Simulation summary

SevenNet-l3i5 (machine-learned potential) predicts that ScAlO3 [R32] has a volume of 10.3 A^3/atom. Experimentally, ScAlO3 (Pnma) has a volume of 9.30 Å³/atom (diffraction).